PdGaO2 (space group P63/mmc), (11-20) surface | r²SCAN | workfunction: 4.65 eV
Gd2Ba2O5(100) surface (space group P4mm) | r²SCAN | surface energy: 0.72 J m-2
Y4BiTe3 (space group Pm-3m), wavelength: 633, thickness: 10 | PBEsol, for the best-conducting or the mean polarisation (remark: above a zero of ε1 at 1.52 eV that is too damped to count) | energy ħω_pl of the lowest plasma resonance (highest-conductivity or mean polarisation): 15.23 eV
CaB2O4 (space group P63), spin polarisation off | r²SCAN | volume: 8.9 A^3/atom; vs experiment: CaB2O4 (Pccn): volume 10.35 Å³/atom (diffraction)
AlTlLi2 (space group F-43m) | r2SCAN, for the best-conducting or the mean polarisation (remark: above a zero of ε1 at 0.48 eV that is too damped to count) | energy ħω_pl of the lowest plasma resonance (highest-conductivity or mean polarisation): 11.77 eV
Nb2MgO4 (space group Pbcn) | r²SCAN (remark: without LO-TO splitting) | highest optical phonon frequency at Γ: 724 cm^-1
wulfenite (MoPbO4) (space group I41/a), temperature: 300 | Boltzmann equation in PBEsol | average lattice thermal conductivity at room temperature from the Boltzmann transport equation (PBEsol): 1.38 W/m·K | lattice thermal conductivity along the least conductive direction at room temperature (BTE, PBEsol): 1.27 W/m·K | lattice thermal conductivity anisotropy κ_max/κ_min at room temperature (PBEsol, BTE): 1.13 | mean frequency-normalised phonon broadening at room temperature from Boltzmann transport with the PBEsol functional: 4.79 % | interband tunnelling share of κ_lat at room temperature (Boltzmann equation, PBEsol functional): 23.59 %; vs experiment: thermal conductivity 1.5 W/(m K) (scheelite, single crystal, 298 K)
Bi2SrO4 (space group C2/c) | HSE06+D3 | theoretical energy gap: 3.73 eV
TlAsS2 (space group Cc) | r²SCAN | formation energy per atom: -0.30 eV atom⁻¹
NbTcGa2Al8 (space group P312), spin-orbit: if heavy | r²SCAN | r2SCAN resistivity of a square wire of width 8 nm at room temperature, including any spin-orbit correction: 45.2 μΩ cm
Sr2EuMgSi2O8 (space group P-3) | r²SCAN (remark: the magnetic order is undecided) | magnetization M: 0.50 μB per atom
LiGaGe2Si5As2 (space group P31m) | r2SCAN+rVV10 | theoretical energy gap: 0.78 eV
In2BaTe2(01-15) surface (space group R-3m) | r2SCAN+rVV10 | surface energy: 0.32 J m-2
Sn2CuCa6N(111) surface (space group Fm-3m) | r²SCAN (remark: may be polar) | surface energy: 0.70 J m-2
MgIr2S4 (space group Fd-3m) | r²SCAN | shear modulus of elasticity: 45 GPa | modulus of elasticity: 120 GPa
AlLiSi(110) surface (space group F-43m) | r²SCAN | surface energy: 0.93 J m-2
Ba2Pd (space group P-3m1) | r²SCAN | formation energy per atom: -0.45 eV atom⁻¹
ScCuCsTe3 (space group Cmcm) | optB86b-vdW | volume: 31.7 A^3/atom
PtTe8(137) surface (space group Fmmm) | r2SCAN+rVV10 | surface energy: 0.42 J m-2
B2 GaNi (space group Pm-3m) | r²SCAN | crystallographic density Dx: 8.95 g/cm³ | formation energy ΔEcp relative to the most competing phases: 41 meV atom⁻¹ | atomization energy per atom: 4.11 eV atom⁻¹ | DOS at the Fermi level: 0.40 per eV per atom
Ti2CaO5 (space group Cmcm), temperature: 300, carriers: holes, doping: 19 | r²SCAN | polar optical phonon (POP) fraction of intrinsic hole scattering at room temperature: 85 % | 1/τ_POP (holes, pure crystal, 300 K): 35.4 per ps | deformation potential constant for holes: 4.3 eV | AMSET input high-frequency relative permittivity: 5.1 | DC dielectric constant specified in the AMSET settings: 38.4
Mn2LuPbTe8 (space group P4mm), wavelength: 633, thickness: 10 | PBEsol | yellowness (b*): -9 | chroma C*: 9 | planar-surface αs: 47 % | daylight transmittance at a film thickness of 10 nm: 44 % | hyperbolic bandwidth: 1.26 eV | 633 nm reflectivity contrast between light polarizations: 7 points
W5Be2Si (space group I4/mcm) | r²SCAN | bulk elastic modulus: 286 GPa
CuO (space group P4/mbm) | r2SCAN+U | largest site-resolved magnetic moment: 0.66 μ_B | net magnetization: 0.29 T | magnetic energy difference ΔE = E_other − EFM (lowest-energy other order): -67 meV per magnetic atom; vs experiment: CuO (C2/c): ordered moment 0.65 μB (for Cu)